BLYP gives Bi2Hg3S2Cl8 (space group C2/m) a formation enthalpy of -0.67 eV/atom. MACE-MPA-0 (a learned potential that was trained on PBE), at its own relaxed structure and not DFT's gives CsCl-type ScIr a formation enthalpy of -1.02 eV/atom. When it is measured, the formation enthalpy is -180 kJ/mol, or -0.93 eV per atom (give or take 0.031, by direct synthesis calorimetry). RPBE gives TmFeO3 (space group Pnma) a formation enthalpy of -2.29 eV/atom. MS2 gives SrGa2S4 (space group Fddd) a formation enthalpy of -1.27 eV/atom. LAK predicts that RbCuZrSe₃ (space group Cmcm) has a formation enthalpy of -1.29 eV/atom. rev-vdW-DF2 gives CeB₄ (cerium tetraboride) (space group P4/mbm) a formation enthalpy of -0.63 eV/atom. PBE0 predicts that La₁₀OSe₁₄ (space group I4₁/acd) has a formation enthalpy of -2.43 eV/atom. rVV10 predicts that Ru2VGe (space group Fm-3m) has a formation enthalpy of -0.29 eV/atom.